Calculated properties

As measured, unstrained GaSe (ε, P-6m2) has a smallest direct gap of 2.03 eV (single crystal, 300 K, from excitonic lineshape fit to absorption edge, E perpendicular to c, optical absorption). When gamma′-gallium selenide (-4.5% isotropic strain within the (0001) plane) is calculated with HSE06+D3, the calculated smallest direct gap is 2.988 eV, the energy relative to the unstrained cell is 41.51 meV/atom and the mean in-plane stress, positive in tension is -6.338 GPa.
Experiment gives CuInSe2 (chalcopyrite, I-42d) a band gap of 1.02 eV (300 K). We ran mTASK on CuAu-ordered copper indium diselenide and found that its calculated smallest direct gap is 0.447 eV.
When wurtzite-derived zinc silicon nitride (-1% isotropic strain within the (001) plane) is calculated with GGA-PBEsol, the calculated smallest direct gap is 3.634 eV.
When monoclinic Cd2Pb2SeS3 in C2 (fixed Cd2Hg2SeS3 cell) is calculated with HSE, the calculated smallest direct gap is 1.483 eV.
We ran HSE on CdZn2S2Se in I-4m2 and found that its calculated smallest direct gap is 2.425 eV.
We ran Hartree-Fock on monoclinic HgSb2Se2Cl2 in C2/m and found that its calculated smallest direct gap is 5.734 eV.
We ran LC-ωPBE on BaSrCa2O2S2 in P3m1 (on the lattice of BaSrCd2O2S2) and found that its calculated smallest direct gap is 9.784 eV.
Measurements on YZnAsO (P4/nmm) find a band gap of 1.9 eV (optical). We ran BLYP on rhombohedral YZnAsO in R-3m and found that its calculated smallest direct gap is 1.154 eV.